crystal; space group; system; theory; remark; result; observed
Ti3VO8; P-4m2; -; PBEsol; -; calculated band gap 0.00 eV; -
Cr2I2ClBr3; -; sheet, -0.5% biaxial strain in its plane; SCAN; doubtful; ionization potential 6.77 eV; -
NiCu2Ag; P4/mmm; on the lattice of NiCu2Zn; WC; -; net moment 0.00 μB per atom; -
Zn7SeSTe5; Cm, monoclinic; -; LDA; -; volume 24.9 Å³ per atom; -
ordered PtS0.75Se1.25; P3m1, trigonal; -2.4% equibiaxial strain in (0001); PBE+D3(BJ); -; strain normal to the (0001) plane 4.065 %; -
wurtzite InSb; -; +2.4% equibiaxial strain in (11-20); PBE; -; "lattice constant c 7.854 Å; density 5.269 g/cm³; mean distance to the nearest neighbour 2.879 Å; shortest distance from Sb to its first shell of neighbours 2.879 Å; longest distance from Sb to its first shell of neighbours 2.918 Å; strain normal to the (11-20) plane -1.485 %"; "InSb (P63mc): a = 4.571, c = 7.522 Å (nanostructure, X-ray diffraction); unstrained InSb (cubic, F-43m): density = 5.78 g/cm³"
LaBiFe2O6; R3, rhombohedral; -; SevenNet-0 (machine-learned potential); -; "shear modulus (Hill average) 52.78 GPa; Young's modulus (Hill average) 134.4 GPa; elastic constant C11 199.3 GPa; elastic constant C12 92.33 GPa; elastic constant C13 51.08 GPa; elastic constant C33 133.7 GPa"; -
BaSc2ZrO6; P4/mmm, tetragonal; lattice parameters set to BaAl2ZrO6 values; HSE03; -; calculated band gap 2.36 eV; -
ordered AlP0.5As0.5; R3m, rhombohedral; +3% equibiaxial strain in (0001); RPBE; -; "energy relative to the unstrained cell 19.32 meV/atom; mean in-plane stress, positive in tension 4.358 GPa"; -
In4N3As; P3m1, trigonal; -; PBE; -; calculated band gap 0.00 eV; -
CsCl-type RbCl; -; +3.6% axial strain in the [110] direction; RPBE; -; "energy relative to the unstrained cell 1.246 meV/atom; uniaxial stress, positive in tension 0.312 GPa"; -
WC-type TaN; -; +1.5% equibiaxial strain in (0001); SevenNet-0 (machine-learned potential); -; "energy relative to the unstrained cell 8.541 meV/atom; mean in-plane stress, positive in tension 8.187 GPa"; -